{"formula": "tetragonal AgCd₂CCl", "sg": "P4/mmm", "xc": "MACE-MPA-0 (machine-learned potential)", "B0 [GPa]": 67}
{"formula": "Li2PbNAs", "sg": "P4/mmm", "xc": "optB88-vdW", "B0 [GPa]": 58}
{"formula": "tetragonal HfZrGeSiO₈", "sg": "I4̄", "xc": "DFT (PBEsol)", "B0 [GPa]": 237}
{"formula": "trigonal Ga₃PAsSb", "sg": "P3m1", "case": "keeping the In₃PAsSb lattice", "xc": "PET-OMat-S (machine-learned potential)", "B0 [GPa]": 17}
{"formula": "B2 IrAl", "xc": "DFT (r2SCAN)", "B0 [GPa]": 249}
{"formula": "monoclinic Sc₂GaAl₃N₆", "sg": "Cm", "xc": "MACE-MPA-0 (machine-learned potential)", "B0 [GPa]": 154}
{"formula": "monoclinic Ta₅TiC₂N₄", "sg": "Cm", "xc": "PET-OMat-S (machine-learned potential)", "B0 [GPa]": 285}
{"formula": "orthorhombic NiTaNbMo₃", "sg": "Cmm2", "xc": "PET-OMat-S (machine-learned potential)", "B0 [GPa]": 214}
{"formula": "tetragonal ordered AlP₀.₅As₀.₅", "sg": "P4̄m2", "case": "keeping the Ga₂PAs lattice", "xc": "GFN1-xTB (tight binding)", "B0 [GPa]": 46}
{"formula": "hcp Cu", "sg": "P6₃/mmc", "xc": "DFT (PBE)", "B0 [GPa]": 138, "experiment": "Cu (fcc, Fm-3m): bulk modulus = 137.3 GPa (300 K, resonant ultrasound spectroscopy)"}
{"formula": "hexagonal PtAu", "sg": "P6̄m2", "xc": "RPBE", "B0 [GPa]": 179}
{"formula": "tetragonal La₂AlRuO₆", "sg": "P4/mmm", "xc": "PET-OMat-S (machine-learned potential)", "B0 [GPa]": 186}
{"formula": "rhombohedral ordered Cd₀.₂Zn₀.₈S", "sg": "R3m", "xc": "Stillinger-Weber (force field)", "B0 [GPa]": 79}
{"formula": "cubic Mo", "sg": "Im3̄m", "xc": "DFT (PBEsol)", "B0 [GPa]": 278, "experiment": "bulk modulus = 273 GPa (bcc, 298 K)"}
{"formula": "trigonal CaMg₂Bi₂", "sg": "P3̄m1", "case": "keeping the CaMg₂Sb₂ lattice", "xc": "PET-OMat-S (machine-learned potential)", "B0 [GPa]": 45, "experiment": "unstrained CaMg2Bi2 (P-3m1): bulk modulus = 37 GPa (synchrotron XRD in a diamond anvil cell)"}
{"formula": "tetragonal FeMnB₂", "sg": "I4̄m2", "xc": "MACE-MPA-0 (machine-learned potential)", "B0 [GPa]": 251}
{"formula": "tetragonal Ta₂SiN", "sg": "P4/mmm", "xc": "PET-OMat-S (machine-learned potential)", "B0 [GPa]": 236}
{"formula": "ScInN2", "sg": "P4/mmm", "xc": "SevenNet-l3i5+D3(BJ) (machine-learned potential)", "B0 [GPa]": 189}
{"formula": "orthorhombic TiPtSi₂", "sg": "Pmn2₁", "xc": "MACE-MPA-0 (machine-learned potential)", "B0 [GPa]": 147}
{"formula": "cubic Fe", "sg": "Fm3̄m", "xc": "DFT (PBE)", "remark": "doubtful", "B0 [GPa]": 284, "experiment": "Fe (body-centered cubic, Im-3m): bulk modulus = 164.4 GPa (300 K, energy-dispersive X-ray diffraction)"}
{"formula": "alpha-MoO3", "sg": "Pnma", "xc": "r2SCAN+rVV10", "B0 [GPa]": 61}
{"formula": "monoclinic In₃As₂Sb", "sg": "Cm", "case": "Cm configuration, 44% heteroatomic pairs", "xc": "MACE-MPA-0 (machine-learned potential)", "B0 [GPa]": 46}
{"formula": "FeCo2Ni", "sg": "Pmm2", "xc": "EAM (force field)", "B0 [GPa]": 164}
{"formula": "trigonal GaAlPSb", "sg": "P3m1", "xc": "DFT (r2SCAN)", "B0 [GPa]": 69}
{"formula": "Cd3SiO", "sg": "Pm-3m", "xc": "SevenNet-l3i5 (machine-learned potential)", "B0 [GPa]": 65}
{"formula": "tetragonal MnCo₇", "sg": "P4/mmm", "xc": "MEAM (force field)", "B0 [GPa]": 192}
{"formula": "fcc Pd", "xc": "DFT-LDA", "B0 [GPa]": 225, "experiment": "bulk modulus = 189 GPa (fcc, 293 K, adiabatic)"}
{"formula": "cubic PbCrO₃", "sg": "Pm3̄m", "xc": "PBEsol+U", "remark": "not the ground state", "B0 [GPa]": 185, "experiment": "bulk modulus = 59 GPa (cubic perovskite, low-pressure phase, 298 K, equation-of-state fit with pressure derivative fixed at 4, high-pressure XRD)"}
{"formula": "tetragonal BiInN₂", "sg": "P4/mmm", "xc": "DFT (PBE)", "B0 [GPa]": 132}
{"formula": "trigonal HfGeCSi", "sg": "P3m1", "xc": "PET-OMAD-S (machine-learned potential)", "B0 [GPa]": 107}
{"formula": "trigonal In₂AlP₂As", "sg": "P3m1", "xc": "PET-MAD-S 1.6 (machine-learned potential)", "B0 [GPa]": 66}
{"formula": "monoclinic Si", "sg": "C2/m", "xc": "PET-OMat-S (machine-learned potential)", "B0 [GPa]": 79, "experiment": "Si (phase not stated): bulk modulus = 99.2 GPa (single crystal, 77.2 K, from single-crystal elastic constants)"}